Simulation summary

Within HISS, HfRhAs (space group Pnma) is found to have a density of states within about 0.4 eV of the Fermi level of 0.118 states/eV per atom. PtSnV2Se8 (space group C2/m) was studied in HSE06+D3(BJ), where its net moment equals 0.2 μB per atom. Within PBEsol, Rh2Co3(10-11) (space group R-3m) (8.9 Å slab) is found to have a work function of 4.7 eV. Within SOGGA, La2Au4Zn2AlGa (space group C222) is found to have an energy of formation of -0.6 eV per atom. Within HSE06, PdNi2Ge2(010) (space group Pm) (9.2 Å slab) (remark: doubtful: it includes the strain energy of another functional's geometry) is found to have a surface energy of 1.5 J/m². Within PBEsol, yttrium monoaluminate (space group Pmc2_1) is found to have a volume of 11 Å³ per atom. Measurements on YAlO3 (P63/mmc) find a volume of 12.34 Å³/atom (diffraction). In2PAs(100) (space group Pca2_1) (10.9 Å slab) was studied in PET-OMat-S (machine-learned potential), where its surface energy equals 0.4 J/m². A slab model of the (100) surface of Hf2IrCo2 (roughly 10 angstroms thick, using the ordered phase's crystallographic axes) was studied in HSE06, where its calculated band gap equals 0.0 eV. A neutral W vacancy (next to 6 Al, 4 Pt and 2 W) in WPtAl (space group I-4m2) (24-atom cell) was studied in r²SCAN, where its mean outward shift of the defect site's first shell of neighbours equals -0.043 Å and its largest shift of a host atom equals 0.405 Å. Rb9BaCu2Sb4 (space group Cm) (close pair) was studied in LDA, where its largest spin moment on one atom equals 0.000 μB. The (11-20) surface of ZnAlAsS (space group R3m) (9.8 Å film) was studied in HSE06, where its electron affinity equals 3.7 eV. An Al-on-B substitution (AlB) in a sheet of AgBSe2 (substituted fraction x = 1/8) was studied in LDA, where its calculated widest gap near the Fermi level equals 1.543 eV and its calculated gap between filled and empty levels equals 1.543 eV. A Ge-on-Sb substitution (GeSb) in In4AlP3Sb2 (space group I-4m2) (substituted fraction x = 1/6) was studied in PBEsol (remark: doubtful: it relaxed to a cell whose proportions differ from the given one's by over 8%), where its substitution energy equals 0.6 eV. BaLaZn4 (space group P6/mmm) was studied in r²SCAN+SOC, where its energy of formation equals -0.3 eV per atom. Lu4S5O3 (space group Cm) was studied in SCAN+rVV10 (remark: doubtful: it includes the strain energy of another functional's geometry), where its energy of formation equals -2.4 eV per atom. A neutral Se-on-Pb antisite in PbSe (space group P-3m1) (36-atom cell, Pb-rich) was studied in rSCAN (remark: doubtful: the cell's symmetry or starting geometry may have kept it from a lower structure), where its defect formation energy equals 4.3 eV. Within PBEsol, Ru3Co2Al5 (space group P2/m) is found to have a calculated band gap of 0.0 eV. Within r²SCAN, a neutral Mo vacancy (site 3 of 4) in MoO3 (space group P1) (32-atom cell, Mo-rich) (remark: doubtful: it includes the strain energy of another functional's geometry) is found to have a defect formation energy of 12.4 eV. Within HSE06, Ba3RhC3N3(0001) (space group P6_3/m) (11.5 Å slab) is found to have an ionization potential of 1.9 eV. Within PBEsol, a Sc-on-Ti substitution (ScTi) in hafnium titanate (space group Pnc2) (substituted fraction x = 1/4) is found to have a net spin moment of the cell of 0.951 μB and a largest spin moment on one atom of 0.112 μB. Within SevenNet-l3i5 (machine-learned potential), Li3PrSb2(10-10) (space group P-3m1) (3.9 Å slab) is found to have a surface energy of 0.8 J/m². The (100) surface of MoNi8 (space group I4/mmm) (3.7 Å film) was studied in PBEsol+SOC, where its net moment equals 0.4 μB per atom. A C-on-N substitution (CN) in InGa3N2As2 (space group Cmm2) (substituted fraction x = 1/8) was studied in MS1 (remark: doubtful: it includes the strain energy of another functional's geometry), where its substitution energy equals 1.3 eV. Pt5Zn(101) (space group P4/mmm) (10.7 Å slab) was studied in r²SCAN+SOC, where its work function equals 5.1 eV. Within PET-MAD-S 1.6 (machine-learned potential), TaNb2Cd2 (space group I4/mmm) is found to have a volume of 19 Å³ per atom. Y3C2 (space group P-3m1) was studied in PBEsol, where its density of states within about 0.2 eV of the Fermi level equals 0.448 states/eV per atom. Within MS2, TiCr2O6 (space group P-31m) is found to have a density of states within about 0.4 eV of the Fermi level of 0.355 states/eV per atom, a spin polarisation near the Fermi level of 100 % and a largest spin moment on one atom of 2.079 μB. A Cd-on-In substitution (CdIn) (site 1 of 7) in In7As2Sb5 (space group P1) (substituted fraction x = 1/14) was studied in HSE06, where its calculated gap between filled and empty levels equals 0.000 eV. Within HSE06, the (110) surface of Cs2TaBr2I4 (space group C2/m) (19.3 Å film) is found to have a density of states within about 0.2 eV of the Fermi level of 0.398 states/eV per atom. Within r²SCAN+rVV10, Mg2Cd2S3Te(11-20) (space group R3m) (4.2 Å slab) (remark: doubtful: it includes the strain energy of another functional's geometry) is found to have a surface energy of 0.4 J/m². The (0001) surface of Pd3In (space group P63/mmc) (6.8 Å film) was studied in PBEsol+DMFT, where its largest lasting moment of a d shell in the paramagnet equals 0.022 μB, its largest instantaneous moment of a d shell equals 0.663 μB and its mass enhancement of the quasiparticles equals 1.039. Within HSE06, a slab model of the (100) surface of W3Al8 (~13 Å thick ({320} of the parent tetragonal lattice), outermost Al replaced by Co) is found to have a density of states within about 0.2 eV of the Fermi level of 0.152 states/eV per atom, a spin polarisation near the Fermi level of -4.33 % and a largest spin moment on one atom of 1.819 μB.